First-principles data

MoS₂, atomically thin sheet, +1% uniaxial strain in its plane, at right angles to a shortest lattice vector by non-SCC DFTB+LJ (tight binding) (remark: without LO-TO splitting) => maximum zone-center phonon frequency (no LO-TO splitting) 724 1/cm
ZrO₂ (P4₂/nmc, No. 137), +2.4% biaxial strain in the (001) plane, other dimensions held by CHGNet 0.3.0 (machine-learned potential) (remark: without LO-TO splitting) => maximum zone-center phonon frequency (no LO-TO splitting) 595 1/cm; vs measured: unstrained ZrO2 (tetragonal, P42/nmc): highest zone-centre phonon = 648 cm⁻¹ (powder, Raman spectroscopy)
Mg2Zn3O5 (Imm2) by MACE-MPA-0 (machine-learned potential) (remark: without LO-TO splitting) => maximum zone-center phonon frequency (no LO-TO splitting) 550 1/cm
spherocobaltite (CoCO₃), +3% uniaxial strain along [0001] by CHGNet 0.3.0 (machine-learned potential) (remark: without LO-TO splitting) => maximum zone-center phonon frequency (no LO-TO splitting) 1103 1/cm
GaBP2 (R3m) by GGA-PBEsol (remark: without LO-TO splitting) => maximum zone-center phonon frequency (no LO-TO splitting) 722 1/cm
PI3 (P63) by r2SCAN+D3(BJ) (remark: without LO-TO splitting) => maximum zone-center phonon frequency (no LO-TO splitting) 304 1/cm
Ag₂HgSnSe₄ (I4̄2m, No. 121) by GGA-PBEsol (remark: without LO-TO splitting) => maximum zone-center phonon frequency (no LO-TO splitting) 220 1/cm
ordered PbS₀.₅Se₀.₅ (R3̄m, No. 166) by r²SCAN (remark: without LO-TO splitting) => maximum zone-center phonon frequency (no LO-TO splitting) 191 1/cm
Heusler LiPd2Ge (Fm-3m) by PET-OMAD-S (machine-learned potential) (remark: without LO-TO splitting) => maximum zone-center phonon frequency (no LO-TO splitting) 411 1/cm
K2CO3 (P63/mmc), +3% uniaxial strain along [0001], other dimensions held by GGA-PBE (remark: without LO-TO splitting) => maximum zone-center phonon frequency (no LO-TO splitting) 1364 1/cm
GaTe, sheet by GGA-PBE (remark: without LO-TO splitting) => maximum zone-center phonon frequency (no LO-TO splitting) 283 1/cm
AuCl (P6₃/mmc, No. 194) by SCAN (remark: doubtful: it relaxed to a cell whose proportions differ from the given one's by over 8%; without LO-TO splitting) => maximum zone-center phonon frequency (no LO-TO splitting) 82 1/cm
BN, atomically thin sheet, +1% biaxial strain in its plane by GFN1-xTB (tight binding) (remark: without LO-TO splitting) => maximum zone-center phonon frequency (no LO-TO splitting) 1195 1/cm
Ti₂CoCu (Pm, No. 6) by GGA-PBE (remark: without LO-TO splitting) => maximum zone-center phonon frequency (no LO-TO splitting) 289 1/cm
ZrGeSi₄N₈ (R3m, No. 160) by PET-OMAD-S (machine-learned potential) (remark: without LO-TO splitting) => maximum zone-center phonon frequency (no LO-TO splitting) 905 1/cm
CoPt₃GeSi₃ (Pm, No. 6) by GGA-PBE (remark: without LO-TO splitting) => maximum zone-center phonon frequency (no LO-TO splitting) 435 1/cm
ordered Cd₀.₇₅Zn₀.₂₅Te (P3m1, No. 156) by rev-vdW-DF2 (remark: without LO-TO splitting) => maximum zone-center phonon frequency (no LO-TO splitting) 169 1/cm
2H-WSe₂ by optB88-vdW (remark: without LO-TO splitting) => maximum zone-center phonon frequency (no LO-TO splitting) 295 1/cm; vs measured: highest zone-centre phonon = 310 cm⁻¹ (resonant Raman scattering)
NiZnInAs (P3m1, No. 156) by GGA-PBE (remark: without LO-TO splitting) => maximum zone-center phonon frequency (no LO-TO splitting) 227 1/cm
NbZrSnO6 (P3m1) by MACE-MPA-0 (machine-learned potential) (remark: without LO-TO splitting) => maximum zone-center phonon frequency (no LO-TO splitting) 609 1/cm
Ag₄CuInSn₂ (Pm, No. 6) by PET-OMat-S (machine-learned potential) (remark: without LO-TO splitting) => maximum zone-center phonon frequency (no LO-TO splitting) 149 1/cm
B2 MnPd by r²SCAN (remark: not the ground state; without LO-TO splitting) => maximum zone-center phonon frequency (no LO-TO splitting) 205 1/cm
CsLiH₄SO₅ (Cm, No. 8), +3% biaxial strain in the (001) plane by GGA-PBE (remark: without LO-TO splitting) => maximum zone-center phonon frequency (no LO-TO splitting) 3280 1/cm
Nb₅C₂N₃ (R3̄m, No. 166) by MACE-MPA-0 (machine-learned potential) (remark: without LO-TO splitting) => maximum zone-center phonon frequency (no LO-TO splitting) 533 1/cm